Computed values

trigonal ordered PbS0.5Se0.5(11-20) (P3m1) (6.3 Å film) was studied in optB88-vdW, where its electron affinity equals 4.22 eV.
rhombohedral InGaO3(0001) (R-3) (14.1 Å film) was studied in PBEsol, where its electron affinity equals 4.52 eV.
The (100) surface of In3PAs2 (Imm2) (8.5 Å film) was studied in PW91, where its electron affinity equals 3.92 eV.
The (100) surface of SiGeO4 (P-421m) (4.4 Å film) was studied in r2SCAN, where its electron affinity equals 3.94 eV.
rhombohedral ordered PbSe0.5Te0.5(11-20) (R-3m) (4.4 Å film) was studied in BLYP, where its electron affinity equals 3.13 eV.
tetragonal ordered Mg0.8Zn0.2O(1 1 0) (I4/mmm) (4.2 Å film) was studied in revPBE+D3(BJ), where its electron affinity equals 1.77 eV.
Within rev-vdW-DF2, a 2D slab of orthorhombic ordered Sn0.5Ge0.5Se (Pmc2_1) (3 layers) (remark: doubtful) is found to have an electron affinity of 3.50 eV.
A 2D slab of antimonselite (Sb2Se3) (1 layer) was studied in PBEsol+D3, where its electron affinity equals 4.28 eV. Experiment gives Sb2Se3 (Pnma) an electron affinity of 4.15 eV.
Within PBE+D3, a 2D slab of tetragonal AuBr (P4_2/ncm) (4 layers) is found to have an electron affinity of 3.33 eV.
rhombohedral ordered In0.8Al0.2P(11-20) (R3m) (4.1 Å film) was studied in PBE, where its electron affinity equals 3.61 eV.
Within LDA, a 2D slab of 2H-WTe2 (P6_3/mmc) (3 layers) is found to have an electron affinity of 3.96 eV.
monoclinic ordered Hf0.5Ti0.5S2(0 1 0) (Pc) (11.9 Å film) was studied in PBE, where its electron affinity equals 5.45 eV.
A 2D slab of trigonal GeBrI (P3m1) (1 layer) was studied in HSE06@PBE (remark: doubtful), where its electron affinity equals 3.33 eV.
Within r2SCAN, ZnSe(1 1 0) (8.0 Å film) is found to have an electron affinity of 3.56 eV. When the (110) surface of ZnSe (F-43m) is measured, the electron affinity is 4.12 eV ((110) face, photoemission ionisation energy minus band gap).
Within r2SCAN, a 2D slab of hexagonal BN (P-6m2) (2 layers) (remark: doubtful) is found to have an electron affinity of 1.05 eV. In experiments on BN (cubic, F-43m), the electron affinity is -0.3 eV.
A sheet of Ge10SiCP12 was studied in HSE03, where its electron affinity equals 4.21 eV.